Simulation summary

We ran WC on SnPb3 in Pm-3m (remark: doubtful: it includes the strain energy of another functional's geometry) and found that its ΔH$_{mix}$ from the Fm$\bar{3}$m end members Pb and Sn is 9.991 meV/atom. When rhombohedral Zn$_{3}$CdMgTe$_{5}$ in #160 is calculated with PBEsol (remark: doubtful), the average electronic part of the relative permittivity is 8.284 and the direction-averaged n(0) is 2.878. We ran PET-OMAD-S (machine-learned potential) on cubic MgS$_{2}$ in #205 ((001) biaxial strain, ε = -2%) and found that its strain energy per atom is 6.260 meV/atom and its average in-plane normal stress (+ tensile, − compressive) is -2.793 GPa. When WAl5 in R32 is calculated with HISS, the density of electronic states g(E) within roughly 0.2 eV on either side of the Fermi level is 0.245 states/eV per atom. When Hf5VPd4 in Cmmm is calculated with r²SCAN, the density of electronic states g(E) within roughly 0.4 eV on either side of the Fermi level is 0.606 states/eV per atom, the near-E$_{F}$ spin polarization is -14.16 %, the maximum zone-centre vibrational frequency of the computational cell is 206.4 1/cm and the maximum local spin moment is 2.522 μB. We ran PBEsol on monoclinic CdNaCsO$_{2}$ in #12 and found that its bulk modulus is 41 GPa. We ran HSE06 on orthorhombic Al$_{2}$Co in #63 (remark: without LO-TO splitting) and found that its highest phonon wavenumber at q = 0 (without LO–TO splitting) is 476 1/cm. When wurtzite GaN in P63mc (+2.4% uniaxial strain along [11-20]) is calculated with GFN1-xTB (tight binding), the average volume per atom is 13.1 Å^3/atom. As measured, unstrained GaN (P63mc) has a volume of 11.52 Å³/atom (diffraction). When 1T-stannic selenide in #164 (+1.12% [11$\bar{2}$0]/[0001] shear strain) is calculated with SCAN0, the calculated band gap is 2.22 eV. When unstrained SnSe2 (1T layered hexagonal (trigonal), P-3m1) is measured, the band gap is 1.0 eV (optical absorption). We ran HSE06+D3 on alpha-platinic oxide in #164 and found that its calculated smallest valence-to-conduction band gap at the same k-point is 3.692 eV. When rhombohedral Cd$_{7}$S$_{2}$Se$_{2}$Te$_{3}$ in #160 is calculated with PET-OMat-S (machine-learned potential), the Hill-averaged shear modulus G$_{H}$ is 14.43 GPa, the Hill-averaged Young's modulus is 38.75 GPa, the elastic modulus C$_{11}$ is 63.97 GPa, the elastic modulus C$_{12}$ is 30.12 GPa, the elastic modulus C$_{13}$ is 27.65 GPa and the elastic modulus C$_{33}$ is 70.62 GPa. When orthorhombic AuSr$_{2}$ in #64 (in the Ba$_{2}$Au lattice) is calculated with HSE06, the density of electronic states g(E) within roughly 0.2 eV on either side of the Fermi level is 0.730 states/eV per atom. We ran r²SCAN on trigonal ZnHgCd$_{4}$Te$_{6}$ in #156 and found that its lowest zone-center optical phonon frequency (negative if imaginary) is 17.02 1/cm. We ran r²SCAN on Sc2GaN3 in P-3m1 (+0.5% biaxial strain in the (0001) plane) and found that its out-of-plane strain normal to (0001) is -0.220 %. When tetragonal Sn$_{2}$Rh in #140 ((110) biaxial strain, ε = +3%) is calculated with MACE-MPA-0 (machine-learned potential), the strain energy per atom is 20.96 meV/atom and the average in-plane normal stress (+ tensile, − compressive) is 5.128 GPa. When tetragonal Na$_{2}$Ca$_{2}$SeTeF$_{2}$ in #99 is calculated with PBEsol, the lowest zone-center optical phonon frequency (negative if imaginary) is 59.92 1/cm, the average electronic part of the relative permittivity is 4.800, the direction-averaged n(0) is 2.191 and the signed birefringence (n$_{ε}$ − n$_{ω}$) is -0.179. We ran HSE06 on tetragonal Rh$_{3}$CoSi$_{8}$ in #89 and found that its formation energy per atom is -0.44 eV atom⁻¹. We ran HSE06 on trigonal RuLiF$_{6}$ in #149 ((11$\bar{2}$0) biaxial strain, ε = +2%) and found that its maximum local spin moment is 1.894 μB, its strain energy per atom is 1.748 meV/atom and its average in-plane normal stress (+ tensile, − compressive) is 1.082 GPa. When Y2IrIn in P4/mmm is calculated with PBEsol, the bulk modulus is 83 GPa. We ran PET-OMat-S (machine-learned potential) on In4NAs2P in R3m (remark: without LO-TO splitting) and found that its highest phonon wavenumber at q = 0 (without LO–TO splitting) is 467 1/cm. We ran PBEsol on Sr2Li3Al4Si in P-4m2 and found that its bulk resistivity at room temperature is 40.3 μΩ-cm. We ran MVS on Li3Ga in Fm-3m (-3.6% biaxial strain in the (110) plane) and found that its density of electronic states g(E) within roughly 0.2 eV on either side of the Fermi level is 0.353 states/eV per atom and its average electron speed at the Fermi level is 8.925 10⁵ m/s. We ran vdW-DF2 on cubic W$_{5}$Nb$_{3}$ in #229 (remark: without LO-TO splitting) and found that its highest phonon wavenumber at q = 0 (without LO–TO splitting) is 240 1/cm. When orthorhombic ScZrY$_{2}$P$_{2}$ in #71 ((001) biaxial strain, ε = +1.6%) is calculated with r²SCAN, the density of electronic states g(E) within roughly 0.2 eV on either side of the Fermi level is 1.095 states/eV per atom, the strain energy per atom is 5.501 meV/atom and the average in-plane normal stress (+ tensile, − compressive) is 2.477 GPa. We ran PBEsol on Au2Ag5 in C2/m and found that its lowest zone-center optical phonon frequency (negative if imaginary) is 71.27 1/cm. We ran HISS+SOC on tetragonal Ga$_{4}$GeSb$_{2}$Te in #121 and found that its elastic modulus C$_{44}$ is 47.43 GPa, its Voigt-Reuss-Hill Poisson ratio ν$_{VRH}$ is 0.230, its longitudinal sound velocity v$_{l}$ (polycrystalline) is 4.441 km/s, its aggregate shear-wave velocity V$_{S}$ is 2.629 km/s and its elastic Debye temperature θ$_{D}$ is 288.0 K. When hexagonal AlRuZr in #189 is calculated with SCAN+rVV10, the density of electronic states g(E) within roughly 0.2 eV on either side of the Fermi level is 0.684 states/eV per atom. When Ba3FeBi2O9 in P-3m1 (at 3 GPa) is calculated with r²SCAN, the lowest zone-center optical phonon frequency (negative if imaginary) is 81.36 1/cm. We ran PBEsol on cubic BeCaSi in #216 and found that its average volume per atom is 19.9 Å^3/atom. When tetragonal Ag$_{2}$RhTi in #139 (under 4.5 GPa pressure) is calculated with LDA, the calculated band gap is 0.00 eV. We ran HSE06 on rhombohedral AlMo$_{3}$Zr$_{2}$ in #166 (in the Zr$_{2}$V$_{3}$Al lattice) and found that its calculated band gap is 0.00 eV. When V3Mo5 in P4/mmm (at 8 GPa) is calculated with r²SCAN, the lattice parameter along the a axis is 3.052 Å, the c-axis lattice parameter is 12.20 Å, the mass per unit volume is 9.247 g/cc, the mean nearest-neighbour (NN) spacing is 2.635 Å, the minimum first-shell distance around Mo is 2.628 Å and the largest Mo–ligand distance in the first coordination shell is 2.660 Å.